| Crystal | Symmetry | Case | Functional | Remark | Result | lab value |
|---|---|---|---|---|---|---|
| Al2PSb | P3m1 | - | DFT-PBE | without LO-TO splitting | top zone-centre optical mode 402 1/cm | - |
| LaB6 | Pm-3m | - | DFT-PBEsol | - | lowest Γ-point phonon frequency excluding acoustic modes (imaginary reported as negative) 186.2 1/cm | - |
| TaNbCo₄ | P6̄m2 | - | PET-OMat-S (machine-learned potential) | - | atomic volume 12.7 Å³ per atom | - |
| TaMoAs2Cl2 | Cm | - | DFT (LDA) | doubtful: it includes the strain energy of another functional's geometry | E_form -0.66 eV/atom | - |
| TaNb2N3 | Immm | at 4 GPa | DFT-PBE | - | mean density of states in a window of roughly ±0.2 eV centred on EF 0.453 states/eV per atom | - |
| PtPdSe4 | P21/c | +3% uniaxial strain along [010] | hybrid DFT (HSE06) | - | theoretical band-gap energy 0.93 eV | - |
| wurtzite ZnTe | P63mc | -3% uniaxial strain along [0001], other dimensions held | DFT (r2SCAN) | - | elastic strain energy 9.123 meV/atom; σ (uniaxial, tension positive) -3.320 GPa | - |
| NaAuCl2 | P4/mmm | - | DFT-PBE | - | atomic volume 22.4 Å³ per atom | - |
| NaCrSe₂ | R3̄m | - | DFT (r2SCAN) | - | maximum site-projected spin moment 3.182 Bohr magnetons | ordered moment 2.3 μB (for Cr, neutron diffraction) |
| layered lithium nickel oxide | - | +3.6% biaxial strain parallel to (0001) | DFT-PBEsol | - | atomic volume 8.6 Å³ per atom | - |
| ScTaO₄ (scandium tantalate) | P2₁ | uniaxially strained by +0.5% along [100] | PET-MAD-S 1.6 (machine-learned potential) | - | elastic strain energy 0.226 meV/atom; σ (uniaxial, tension positive) 1.336 GPa | - |
| BaSrTi₂O₆ (BST50) | Cm | - | optB86b-vdW | doubtful | harmonic mean of the directional hole effective masses 1.222 m0 | - |
| tetragonal TlInTe2 | I4/mcm | - | MS2 | - | theoretical direct band gap 0.786 eV | - |
| CsLiSe₂ | P6₃/mmc | - | HSE06@PBE | - | theoretical direct band gap 2.348 eV | - |
| cubic zinc selenide | - | +1.5% biaxial strain parallel to (001) | DFT-PBE | - | theoretical band-gap energy 1.12 eV | unstrained ZnSe (sphalerite, F-43m): band gap 2.58 eV (at Γ) |
| V2Al | P42/mnm | -1.2% biaxial strain in the (001) plane | DFT-PBE | - | atomic volume 13.8 Å³ per atom | - |
| Tl₄C₂TeSe | R3m | - | PBE+D3(BJ) | - | E_form 0.86 eV/atom | - |
| anatase titanium dioxide | - | - | GFN1-xTB (tight binding) | - | energy per atom referenced to the C2/m structure 76.28 meV/atom | - |
| BaCrSb2 | I4/mmm | at 6 GPa | optB88-vdW | - | mean density of states in a window of roughly ±0.2 eV centred on EF 0.685 states/eV per atom; maximum site-projected spin moment 3.018 Bohr magnetons | - |
| YSc₂InN₄ | I4/mmm | uniaxially strained by +2.25% along [100] | PET-MAD-S 1.6 (machine-learned potential) | - | elastic strain energy 5.093 meV/atom; σ (uniaxial, tension positive) 5.575 GPa | - |
| LaLuTaNbO₈ | P2 | +2% biaxial strain in (010), no Poisson relaxation | AM05 | - | theoretical direct band gap 3.616 eV | - |
| SnCdGe₂N₄ | Cm | - | MACE-MPA-0+D3(BJ) (machine-learned potential) | - | lowest Γ-point phonon frequency excluding acoustic modes (imaginary reported as negative) -74.68 1/cm | - |
| Ni4SiGe3 | Pm | +2% biaxial strain in the (001) plane, other dimensions held | DFT-PBE | doubtful | elastic strain energy 10.51 meV/atom | - |
| WTi₂SnS₈ | C2/m | - | DFT-PBE | - | unit-cell edge length a 11.74 Å; b-axis length 6.926 Å; c-axis length 7.458 Å; D_calc 4.231 g/cc; average nearest-neighbor distance 2.437 Å; conventional unit-cell parameter β 122.1 degrees | - |
| TiSnS4 | P-3m1 | - | DFT-PBE | doubtful: it includes the strain energy of another functional's geometry | E_form -0.80 eV/atom | - |
| BaSrSi₄ | P2/m | - | DFT (LDA) | without LO-TO splitting | top zone-centre optical mode 421 1/cm | - |
| PdAuIn₈ | C222 | - | DFT-PBEsol | - | E_form -0.16 eV/atom | - |
| MgNiCl₄ | - | nanosheet | hybrid DFT (HSE06) | - | theoretical band-gap energy 4.42 eV | - |
| RbAu₃Se₂ | P3̄m1 | +1.2% biaxial strain parallel to (0001) | DFT-PBEsol | - | theoretical band-gap energy 1.19 eV | - |
| spinel MgLu₂S₄ | - | +3.6% biaxial strain parallel to (001) | PET-OMat-S (machine-learned potential) | - | atomic volume 24.2 Å³ per atom | unstrained MgLu2S4 (Fd-3m): volume 23.44 Å³/atom (diffraction) |
| In₄PN₃ | P4̄3m | - | DFT-PBEsol | - | atomic volume 17.7 Å³ per atom | - |
| GaSbSe2Te | R3m | - | DFT (LDA) | - | E_form -0.23 eV/atom | - |